InBr3 (indium tribromide) in C2/m by vdW-DF2 -> a 7.025 Å, b 12.151 Å, unit-cell edge length c 6.891 Å, angle β between lattice vectors a and c 109.37 deg [measured: a = 6.646, b = 11.641, c = 6.633 Å (diffraction, on the paper's own axes)]
rocksalt rubidium chloride by r²SCAN0 -> static dielectric constant 4.8 [measured: static permittivity = 4.91 (single crystal, 298 K)]
brucite (MDH) by HSE06 (remark: without LO-TO splitting) -> highest Γ-point phonon frequency 3907 cm^-1 [measured: highest zone-centre phonon = 3698 cm⁻¹ (brucite, A2u O-H stretching mode, IR-active)]
AuCu3-type YbIn3 by HSE06+D3 -> Debye temperature 238 K
cubic ruthenium diselenide by revTPSS -> average volume per atom 17.5 Å³ per atom [measured: volume = 17.42 Å³/atom (diffraction)]
Tl4Ta2S11 in P-1, on the r2SCAN+rVV10 structure by an optimally tuned hybrid with spin-orbit coupling -> theoretical bandgap 2.33 eV
scheelite-type calcium molybdenum oxide in I41/a by GGA-PBE -> elastic constant C33 110 GPa, elastic constant C44 30.1 GPa, elastic constant C66 36.9 GPa [measured: C33 = 126.5 GPa (tetragonal, single crystal, 298 K), C44 = 36.9 GPa (tetragonal 4/m, single crystal), C66 = 45.1 GPa (tetragonal, single crystal, 298 K)]
MgBr2 in P-3m1, on the r2SCAN+rVV10 structure by RPA -> atomization energy per atom 3.02 eV atom⁻¹ [measured: cohesive energy = 3.12 eV per atom (heats of formation)]
CsTa3O6(SeO3)2 in P-3m1 by r²SCAN+D4 -> heat of formation -2.35 eV atom⁻¹
B1 silver monobromide by revPBE+D3 -> Γ-point TO mode frequency 93.8 cm^-1 [measured: zone-centre TO phonon = 2.37 THz (NaCl structure)]
gamma-copper monobromide by GGA-PBEsol -> electronic part of the relative permittivity (εel) 6.67 [measured: electronic permittivity = 4.08 (square of refractive index)]
chalcopyrite AGS in I-42d by RPBE -> elastic constant C33 65.1 GPa, elastic constant C44 26.8 GPa, elastic constant C66 29.4 GPa [measured: C33 = 75.1 GPa (chalcopyrite), C44 = 24.1 GPa (chalcopyrite, Brillouin scattering), C66 = 30.8 GPa (chalcopyrite, Brillouin scattering)]